Simulation summary

## hexagonal RbZrBr$_3$ (P6$_3$/mmc, hexagonal)
r2SCAN+SOC results
theoretical band-gap energy: 0.00 eV

## hexagonal U$_2$Co$_3$Si (P6$_3$/mmc, hexagonal), +1.2% biaxial strain in the (0001) plane
r2SCAN meta-GGA results
theoretical band-gap energy: 0.00 eV

## trigonal ordered Ga$_{0.75}$Al$_{0.25}$Te$_{0.25}$Se$_{0.75}$ (P3m1, trigonal)
PET-OMAD-S+D3(BJ) (machine-learned potential) results
lowest zone-center optical phonon frequency (negative if imaginary): 15.86 cm⁻¹

## monoclinic Ca$_3$MoO$_6$ (C2/m, monoclinic)
DFT-LDA results
theoretical band-gap energy: 2.27 eV

## orthorhombic OsRhPtNi (Pmmm, orthorhombic)
OFR2 results
remark: doubtful: it includes the strain energy of another functional's geometry
formation enthalpy: 0.15 eV per atom

## Ca2PtO4 (Cmmm), at 12 GPa
HSE06 hybrid DFT results
theoretical direct band gap: 3.480 eV

## tetragonal ordered Mg$_{0.5}$Zn$_{0.5}$O (I-42d, tetragonal), +0.75% biaxial strain in the (001) plane
GW (G₀W₀@PBE) results
theoretical direct band gap: 3.760 eV
expt.: Mg0.5Zn0.5O (alloy, P63mc): band gap = 4.5 eV (film)

## tetragonal SO$_3$ (P-42$_1$c, tetragonal), at 2 GPa
r2SCAN+D3(BJ) results
electron effective mass: 0.74 m0